First-principles data

InBN2 (R-3m) was studied in PET-OMat-S (machine-learned potential) (remark: without LO-TO splitting), where its highest Γ-point phonon frequency equals 623 cm⁻¹.
Ni3SSe2 (P3m1) was studied in DFT (PBE), where its volume equals 17.4 Å³/atom.
Within PET-MAD-S 1.6 (machine-learned potential), SiGe (R-3m) (+1% uniaxial strain along [11-20]) is found to have a volume of 21.5 Å³/atom.
Within HSE06@PBE, GaInN2 (Pmn21) (+1% uniaxial strain along [010]) is found to have a calculated lowest direct band-gap energy E_dir of 1.226 eV. In experiments on In0.5Ga0.5N (alloy, wurtzite, P63mc), the band gap is 1.75 eV (film, 295 K, optical absorption).